Computed values

PET-MAD-S 1.6 (machine-learned potential) run on SrBaPCl in R3m, no. 160 finished: formation energy = -1.98 eV/atom
r2SCAN+D3(BJ)-ATM run on ScAsS₄ in P1̄, no. 2 finished: formation energy = -0.98 eV/atom
SevenNet-l3i5 (machine-learned potential) run on La6Zn4AlIn in I4/mmm finished: formation energy = -0.37 eV/atom
LDA run on HfAg₂Br₄Cl₂ in C2/m, no. 12 finished: formation energy = -1.23 eV/atom
HSE06 run on CaCd5 in P6/mmm (remark: doubtful: it includes the strain energy of another functional's geometry) finished: formation energy = -0.19 eV/atom
GGA-PBEsol run on Ir₂Li in Fd3̄m, no. 227 finished: formation energy = 0.22 eV/atom
PET-OMat-S (machine-learned potential) run on Au₂HfCa in P4/mmm, no. 123 finished: formation energy = -0.61 eV/atom
HSE06 run on Ga₂InBAsP₃ in Cm, no. 8 finished: formation energy = -0.20 eV/atom
GGA-PBEsol run on In5AlP5As in P3m1 finished: formation energy = -0.25 eV/atom
LDA run on La₂SeS₃ in Imm2, no. 44 (remark: doubtful: it includes the strain energy of another functional's geometry) finished: formation energy = -1.89 eV/atom
r²SCAN run on Al₃WNb₂ in R3̄m, no. 166 finished: formation energy = -0.24 eV/atom
HSE06 run on V₂Hf₂CN₂ in Imm2, no. 44 finished: formation energy = -1.00 eV/atom
PET-OMat-S (machine-learned potential) run on Ni2CuZn in C2/m finished: formation energy = -0.09 eV/atom
r²SCAN run on Hf3ZrCN3 in Pmm2 finished: formation energy = -1.74 eV/atom
r²SCAN run on InCoIrLu in F4̄3m, no. 216 finished: formation energy = -0.39 eV/atom
LDA run on luzonite (Cu₃AsS₄) (remark: doubtful: it includes the strain energy of another functional's geometry) finished: formation energy = -0.31 eV/atom; vs experimental value: Cu3AsS4 (Pmn21): formation enthalpy -172.2 kJ/mol (powder, 298 K, EMF)
HSE06 run on ScNa₂CsCl₆ in R3, no. 146 finished: formation energy = -2.12 eV/atom
SOGGA11 run on FeCaF₆ in R3̄, no. 148 (remark: doubtful) finished: formation energy = -2.55 eV/atom
r²SCAN run on ZnBe₃RbPAs₂ in Pmm2, no. 25 finished: formation energy = -0.36 eV/atom
SCAN+rVV10 run on SnInAu in P6₃mc, no. 186 finished: formation energy = -0.20 eV/atom
SevenNet-0 (machine-learned potential) run on Zn₂Hg₂TeS₃ in Cm, no. 8 finished: formation energy = -0.39 eV/atom
r²SCAN run on AlInAgMg in Cm, no. 8 finished: formation energy = -0.05 eV/atom
r2SCAN+rVV10+SOC run on CdZr₂Mg₂ in I4/mmm, no. 139 finished: formation energy = -0.04 eV/atom
HSE06 run on RbTaF3 in Pm-3m (remark: doubtful: the cells may be in different spin or electronic states, so their differences needn't come from the stated change) finished: formation energy = -1.76 eV/atom
r²SCAN run on K₂FrI₂Br in Cm, no. 8 finished: formation energy = -1.89 eV/atom
GGA-PBEsol run on Hf4AsGaN2 in P-6m2 finished: formation energy = -1.29 eV/atom
PET-MAD-S 1.6 (machine-learned potential) run on Al2TeSe4 in I4/m finished: formation energy = -0.73 eV/atom
PET-OMAD-S (machine-learned potential) run on Zn₂In₂MgSr in P3̄m1, no. 164 finished: formation energy = -0.25 eV/atom
r²SCAN run on AlInTiSc in I4/mmm, no. 139 finished: formation energy = -0.44 eV/atom
HSE06 run on Mg3Si2 in P4/mbm finished: formation energy = -0.04 eV/atom
r2SCAN+D3(BJ)-ATM run on In2Ga2AsSb3 in Pmm2 finished: formation energy = -0.23 eV/atom
BEEF-vdW run on ReBi₂CuO₆ in C2/m, no. 12 finished: formation energy = -1.12 eV/atom